Simulation summary

## CuO$_{12}$V$_{5}$ in C2, No. 5
r2SCAN+U results
volume: 13.2 Å³ per atom

## ordered YSe$_{0.25}$S$_{0.75}$ in P6$_{3}$/mmc, No. 194
HSE results
calculated band gap: 0.00 eV

## Sn$_{3}$Te$_{4}$ in R$\bar{3}$m, No. 166
optB86b-vdW results
volume: 32.0 Å³ per atom

## BaMoO$_{8}$P$_{2}$ in C2/m, No. 12
r2SCAN+U results
density: 4.13 g/cm³
energy above competing phases: -19 meV/atom

## Ca2HfO4 in Pbam
PBEsol ΔSCF, scaled to measurement results
estimated energy of Ce³⁺'s lowest 4f-5d absorption: 2.81 eV

## CCeCo$_{2}$Ge in Cmcm, No. 63
r²SCAN results
density: 8.11 g/cm³
energy above competing phases: 33 meV/atom
cohesive energy: 5.35 eV/atom
states at Fermi level: 0.72 per eV per atom

## CaO$_{8}$Zn$_{7}$ in Cm, No. 8
HSE results
volume: 12.5 Å³ per atom

## Th2NiP2 in P63/mmc, (10-10) surface, no spin
r²SCAN results
surface energy: 1.55 J/m²